DFT results

Within DFT-PBEsol, Rh2Ac (space group Fd-3m, #227) is found to have a formation energy of -0.5 eV atom⁻¹.
YSF (space group P63/mmc, #194) was studied in DFT-r2SCAN, where its formation energy equals -3.3 eV atom⁻¹.
Within linear response in PBEsol, Ca2C (space group C2/m, #12) is found to have an electron-phonon coupling parameter λel-ph of 0.26.
Na5HP2O8 (space group Pmn21, #31) was studied in DFT-r2SCAN, where its maximum electromechanical coupling coefficient k_t² equals 43.7 %, its piezoelectric charge coefficient d33 along the direction of its maximum equals 53.3 pC/N, its largest e33 over all crystal orientations equals 1.17 C/m2, its largest transverse piezoelectric stress coefficient e31,f of a film clamped in plane equals 0.96 C/m2, its maximum longitudinal piezoelectric voltage coefficient equals 476.2 mV m/N and its highest thin-film figure of merit for energy harvesting (e31,f²/ε) equals 11.9 GPa.
SnCs2Ge3O9 (space group P63/m, #176) was studied in r2SCAN+rVV10, where its volume equals 16 Å³ per atom. When it is measured, the volume is 16.06 Å³/atom (diffraction).
Hg2O (space group P21/m, #11) (temperature: 600) was studied in scattering in proportion to the density of states in r2SCAN with spin-orbit coupling, where its Seebeck coefficient S at 600 K and zero doping for a scattering rate proportional to the density of states equals -109 uV/K.
Within HSE06+D3, LiSbTe2 (space group R-3m, #166) (remark: without LO-TO splitting) is found to have a highest phonon wavenumber at q = 0 (without LO–TO splitting) of 246 cm^-1.
TiZrAs (space group I4/mmm, #139) was studied in DFT-r2SCAN, where its electron–phonon coupling constant times mean square phonon energy in r2SCAN equals 151 meV² and its ω_log equals 23.3 meV.
BiRu2La5 (space group I4/mcm, #140) was studied in PBEsol, from the Fermi surface, where its ⟨ωp⟩ equals 2.28 eV.
BaCu2SnSe4 (space group Ama2) was studied in DFT-r2SCAN, where its volume equals 27 Å³ per atom. As measured, it has a volume of 26.37 Å³/atom (298 K, diffraction).
CuYOSe (space group P4/nmm, #129) was studied in DFT-r2SCAN, where its high-frequency dielectric constant ε∞ equals 7.01.
Within r2SCAN+rVV10, NbO4Cl (space group P21/m, #11) (remark: without LO-TO splitting) is found to have a highest phonon wavenumber at q = 0 (without LO–TO splitting) of 933 cm^-1.
Within r2SCAN+rVV10, SrAu2GeS4 (space group I222) is found to have a density of 6.00 g cm⁻³ and an E_coh per atom of 4.04 eV atom⁻¹.
SnBa3S4 (space group R3m, #160) was studied in DD-r2SCANH with spin-orbit coupling, where its calculated band gap equals 2.6 eV.
Zr2MnLi4Br12 (space group Cmmm, #65) was studied in a learned potential, at 300 K with vibrations, on a structure that the potential relaxed and DFT didn't, where its finite-temperature volume V at 300 K (MLIP, vibrations included) equals 25.67 Å³ per atom.
Within r2SCAN+rVV10, ZrCsIBr6 (space group P-1, #2) is found to have a volume of 35 Å³ per atom.